Simulation summary

crystal & space group & theory & remark & result & observed \\
\hline
YZrPt intermetallic & Pnma, no. 62 & DFT (r2SCAN) & - & interband imaginary permittivity ε″ at 3 eV 11; interband imaginary permittivity ε″ at 5 eV 13 & - \\
potassium gallium fluoride KGaF$_4$ & Cmcm, no. 63 & DFT (r2SCAN) & - & electron effective mass 0.59 m0 & - \\
Cu(BF4)2 & C2/m & r2SCAN+U+rVV10 & - & Cu 3d orbital occupancy per atom 9.1; VBM-referenced center of mass of the occupied Cu 3d partial DOS -2.86 eV; B 2p orbital occupancy per atom 0.8; VBM-referenced center of mass of the occupied B 2p partial DOS -4.99 eV; F 2p orbital occupancy per atom 5.5; VBM-referenced center of mass of the occupied F 2p partial DOS -2.83 eV & - \\
lithium nickel aluminum fluoride LiNiAlF$_6$ & P4$_2$nm, no. 102 & r2SCAN+U & - & magnetization M 0.0 μ_B/atom & - \\
silver platinum oxide AgPtO$_3$ & Fd$\bar{3}$m, no. 227 & hybrid DFT (HSE06) & - & theoretical band gap 0.0 eV & - \\
Sr2AlUO6 & Fm-3m & hybrid DFT (HSE06) & - & size of the largest magnetic moment inside any uranium atomic sphere 0.85 μ_B & - \\
Lu$_2$GeBr$_2$ & R$\bar{3}$m, no. 166 & r2SCAN+rVV10 shifted to the HSE06 gap & - & refractive index extrapolated to infinite wavelength 3.28; ion-clamped dielectric constant 10.8; refractive index at a wavelength of 589 nm 2.61; optical anisotropy Δn in the long-wavelength limit 0.912; optical anisotropy Δn (589 nm) 0.586; photon energy at which the direct absorption coefficient reaches 1 μm⁻¹ 1.10 eV & - \\
La$_2$AsO$_2$ & I4/mmm, no. 139 & DFT (r2SCAN) & - & interband imaginary permittivity ε″ at 0.5 eV 0.50; interband imaginary permittivity ε″ at 0.75 eV 0.54; interband imaginary permittivity ε″ at 1 eV 0.47; interband imaginary permittivity ε″ at 1.25 eV 0.32; interband imaginary permittivity ε″ at 1.5 eV 0.10; interband imaginary permittivity ε″ at 2 eV 0.05 & - \\
calcium plutonium telluride CaPuTe$_2$ & P$\bar{3}$m1, no. 164 & r2SCAN+rVV10 & - & tellurium 5p band centre (filled states only, Fermi level at zero) -3.54 eV & - \\
La$_2$CuIn intermetallic & P4/mmm, no. 123 & DFT (r2SCAN) & metallic, and in good metals electrons carry most of the heat & bulk/shear modulus ratio 2.60; longitudinal speed of sound 3.37 km/s; shear sound velocity 1.70 km/s; average speed of sound 1.90 km/s; Θ$_D$ 188 K; κ$_{min}$ 0.41 W m-1 K-1 & - \\
potassium silver iron chloride KAgFeCl$_5$ & C2/c, no. 15 & r2SCAN+U+rVV10 shifted to the HSE06 gap & - & refractive index extrapolated to infinite wavelength 1.90; ion-clamped dielectric constant 3.60; refractive index at a wavelength of 589 nm 1.90; optical anisotropy Δn in the long-wavelength limit 0.065; optical anisotropy Δn (589 nm) 0.440; photon energy at which the direct absorption coefficient reaches 1 μm⁻¹ 1.82 eV & - \\
spinel Co$_2$CuSe$_4$ & Fd$\bar{3}$m, no. 227 & DFT (r2SCAN) & - & interband imaginary permittivity ε″ at 3 eV 11; interband imaginary permittivity ε″ at 5 eV 4.2 & - \\
strontium silver telluride SrAg$_2$Te$_2$ & C2/c, no. 15 & hybrid DFT (HSE06) & - & theoretical minimum vertical gap between the valence and conduction bands 1.74 eV; theoretical E$_{gap}$ with SO coupling 1.65 eV; theoretical smallest direct gap including spin–orbit coupling (SOC) 1.65 eV & - \\
rubidium potassium zinc chloride RbKZn$_2$Cl$_6$ & C2/c, no. 15 & r2SCAN+rVV10 & - & Rb 4p orbital occupancy per atom 6.0; VBM-referenced center of mass of the occupied Rb 4p partial DOS -8.48 eV; K 3p orbital occupancy per atom 6.0; VBM-referenced center of mass of the occupied K 3p partial DOS -11.35 eV; Zn 3d orbital occupancy per atom 10; VBM-referenced center of mass of the occupied Zn 3d partial DOS -4.77 eV & - \\
MoGaSbO$_6$ & P4$_2$nm, no. 102 & DFT (r2SCAN) & - & Sb 5s orbital occupancy per atom 0.8; VBM-referenced center of mass of the occupied Sb 5s partial DOS -10.25 eV; Sb 5p orbital occupancy per atom 1.1; VBM-referenced center of mass of the occupied Sb 5p partial DOS -7.08 eV; O 2p orbital occupancy per atom 5.0; VBM-referenced center of mass of the occupied O 2p partial DOS -5.00 eV & - \\
Fe$_2$AsS$_3$ & Pm, no. 6 & DFT (r2SCAN) & - & plasma energy 1.08 eV; Fermi velocity v$_F$ (rms) 3.00 ×10⁵ m/s; ρ$_0$ × λ 132 ×10⁻¹⁶ Ω m²; minimum plasma frequency 0.59 eV; ħω_p (max) 1.52 eV; resistivity–mean free path product along the best axis 74.9 ×10⁻¹⁶ Ω m² & - \\
YScIr$_2$ intermetallic & Cmmm, no. 65 & DFT (r2SCAN) & - & shortest Sc–Ir bond length 2.87 Å; shortest Y–Ir bond length 2.87 Å & - \\
Sc$_2$OsZn intermetallic & P4/mmm, no. 123 & DFT (r2SCAN) & - & product of resistivity and electron mean free path along the least favourable axis 13.9 ×10⁻¹⁶ Ω m² & - \\
CoMn3N4 & I-42m & DFT (r2SCAN) & - & bulk elastic modulus 161 GPa & - \\
strontium nickel oxide SrNi$_2$O$_4$ & P2$_1$/m, no. 11 & r2SCAN+U shifted to the HSE06 gap & - & refractive index along the b axis at 589 nm 2.29; n (λ = 589 nm, E at 18° to c) 2.65; index of refraction at 18° to the a-axis for a wavelength of 589 nm 2.69 & - \\
La6Ag2Al & Immm & DFT (r2SCAN) & - & magnetization M 0.0 μ_B/atom & - \\
Gd3MnAlS7 & P6_3 & DFT (r2SCAN) & - & T$_{ord}$ (mean field) 374 K; asymptotic Curie temperature -69 K & - \\
C$_2$H$_6$O$_2$S & Cmcm, no. 63 & r2SCAN+rVV10 & - & volume 9 A^3/atom & volume = 9.22 Å³/atom (4 K, diffraction) \\
hafnium rhodium phosphide HfRhP & Pnma, no. 62 & DFT (r2SCAN) & - & electric field gradient V$_{zz}$ at P 2.48 ×10²¹ V/m²; P-site field-gradient asymmetry parameter 0.16 & - \\